Compound & Space group & Case & Method & Result & lab value \\
\hline
romarchite (SnO) & - & N$_\text{O}$ center, 25% N-doped, under +1.2% (001) epitaxial strain & PBE+D3(BJ) & lattice parameter a 3.883 Å; c 4.649 Å; mean dopant–neighbour distance over the 4 closest atoms 2.187 Å; per-atom volume change ΔV/V$_{0}$ -1.486 % & - \\
TaMoS4 & P-6m2 & Sb substituting for Mo, 1 in 4 & PBE+D3(BJ) & lattice parameter a 3.305 Å; c 11.90 Å; mean dopant–neighbour distance over the 6 closest atoms 2.564 Å; per-atom volume change ΔV/V$_{0}$ 4.020 % & - \\
HfZrC2 & R-3m & Y substituting for Zr, under +1% of biaxial strain in the (0001) plane ({111} on the underlying cubic axes), 1 in 8 & DFT (PBE) & lattice parameter a 3.342 Å; c 32.44 Å; mean dopant–neighbour distance over the 6 closest atoms 2.429 Å; per-atom volume change ΔV/V$_{0}$ 0.576 % & - \\
NaLiNb$_{2}$O$_{6}$ & R3, rhombohedral & - & DFT (r2SCAN) & lattice parameter a 5.337 Å; c 13.88 Å & - \\
CoNi$_{3}$Si$_{2}$ & Pmc2$_{1}$, orthorhombic & - & DFT (r2SCAN) & lattice parameter a 3.647 Å; b lattice parameter 7.005 Å; c 4.972 Å & - \\
Cd2ZnSeTe2 & Imm2 & V substituting for Zn, 1 in 5 & DFT (PBEsol) & lattice parameter a 4.415 Å; b lattice parameter 4.401 Å; c 18.59 Å; mean dopant–neighbour distance over the 4 closest atoms 2.588 Å; per-atom volume change ΔV/V$_{0}$ 0.281 % & - \\
Hf$_{3}$ZrS$_{5}$Se$_{3}$ & Pm, monoclinic & P$_\text{S}$ center (site 3 of 5), 1 out of 10 & PBE+D3(BJ) & lattice parameter a 6.323 Å; b lattice parameter 3.654 Å; c 11.64 Å; mean dopant–neighbour distance over the 3 closest atoms 2.542 Å; per-atom volume change ΔV/V$_{0}$ -1.261 % & - \\
ZnS & R3m, rhombohedral & Se$_\text{S}$ center (site 1 of 4), 1 out of 16 & DFT (PBE) & lattice parameter a 3.861 Å; c 37.91 Å; mean dopant–neighbour distance over the 4 closest atoms 2.445 Å; per-atom volume change ΔV/V$_{0}$ 1.096 % & - \\
In3GaAl2Sb6 & P-4m2 & Ge substituting for In (site 1 of 2), 1 in 6 & DFT (PBE) & lattice parameter a 4.544 Å; c 19.19 Å; mean dopant–neighbour distance over the 4 closest atoms 2.761 Å; per-atom volume change ΔV/V$_{0}$ -0.594 % & - \\
NbO & Pm-3m & - & DFT (r2SCAN) & lattice parameter a 4.217 Å & a = 4.211 Å (cubic) \\
δ-ZnCl$_{2}$ & - & - & DFT (r2SCAN) & lattice parameter a 6.417 Å; b lattice parameter 7.696 Å; c 6.133 Å; D$_{calc}$ 2.988 g/cc; average nearest-neighbor distance ⟨d$_{NN}$⟩ 2.273 Å; average bond length from Zn to its 4 closest atoms 2.275 Å & a = 6.443, b = 7.693, c = 6.125 Å (X-ray diffraction, on the paper's own axes), density 2.98 g/cm³ (δ, calculated from lattice parameters) \\
Cu4SnAs10 & R3m & Hg substituting for Cu (4-fold site), 1 in 8 & DFT (PBE) & lattice parameter a 8.046 Å; c 19.50 Å; mean dopant–neighbour distance over the 4 closest atoms 2.605 Å; per-atom volume change ΔV/V$_{0}$ 4.601 % & - \\
dolomite-type BaB$_{2}$TiO$_{6}$ & R-3, rhombohedral & Zr$_\text{Ti}$ center, 1 out of 4 & DFT (r2SCAN) & lattice parameter a 5.078 Å; c 16.55 Å; mean dopant–neighbour distance over the 6 closest atoms 2.071 Å; per-atom volume change ΔV/V$_{0}$ 2.227 % & - \\
In$_{2}$GaP$_{3}$ & P3m1, trigonal & - & DFT (PBEsol) & lattice parameter a 4.053 Å; c 9.962 Å & - \\
CaBi$_{2}$O$_{4}$ & Imma, orthorhombic & Sb$_\text{Bi}$ center (4-fold site), 1 out of 8 & DFT (r2SCAN) & lattice parameter a 6.797 Å; b lattice parameter 7.191 Å; c 9.720 Å; mean dopant–neighbour distance over the 4 closest atoms 2.198 Å; per-atom volume change ΔV/V$_{0}$ -0.479 % & - \\
SnSi5 & Amm2 & - & DFT (PBE) & lattice parameter a 6.564 Å; b lattice parameter 3.975 Å; c 20.82 Å; D$_{calc}$ 3.168 g/cc; average nearest-neighbor distance ⟨d$_{NN}$⟩ 2.398 Å; average bond length from Sn to its 4 closest atoms 2.620 Å & - \\
NaAgO & I4/mmm, tetragonal & - & DFT (PBEsol) & lattice parameter a 9.360 Å; c 4.638 Å; D$_{calc}$ 4.801 g/cc; average nearest-neighbor distance ⟨d$_{NN}$⟩ 2.141 Å; shortest interatomic distance 2.044 Å & a = 9.52, c = 4.617 Å \\
CuPt-ordered Ga2PAs & R3m & - & DFT (PBEsol) & lattice parameter a 3.922 Å; c 19.22 Å; D$_{calc}$ 4.773 g/cc; average nearest-neighbor distance ⟨d$_{NN}$⟩ 2.379 Å; shortest interatomic distance 2.354 Å & - \\
InGaAl2O6 & R3 & substitutional tin impurity at the gallium site (SnGa), substitution level 1/4 & DFT (PBEsol) & lattice parameter a 5.093 Å; c 13.51 Å; mean dopant–neighbour distance over the 6 closest atoms 2.098 Å; per-atom volume change ΔV/V$_{0}$ 2.986 % & - \\
Sc$_{2}$In$_{2}$AlN$_{5}$ & Imm2, orthorhombic & - & DFT (PBE) & lattice parameter a 3.192 Å; b lattice parameter 4.556 Å; c 15.95 Å & - \\
AlGaP$_{2}$ & P-4m2, tetragonal & - & DFT (PBE) & lattice parameter a 3.896 Å; c 16.49 Å & - \\
CdHgS2 & R3m & - & DFT (PBEsol) & lattice parameter a 4.148 Å; c 20.26 Å; D$_{calc}$ 6.223 g/cc; average nearest-neighbor distance ⟨d$_{NN}$⟩ 2.534 Å; shortest interatomic distance 2.529 Å & - \\
PbSi$_{4}$C$_{5}$ & R3m, rhombohedral & - & DFT (PBE) & lattice parameter a 3.215 Å; c 40.03 Å & - \\
YScInN$_{3}$ & P3m1, trigonal & Zr$_\text{Y}$ center, 1 out of 4 & DFT (PBEsol) & lattice parameter a 3.297 Å; c 7.942 Å; mean dopant–neighbour distance over the 6 closest atoms 2.274 Å; per-atom volume change ΔV/V$_{0}$ -1.597 % & - \\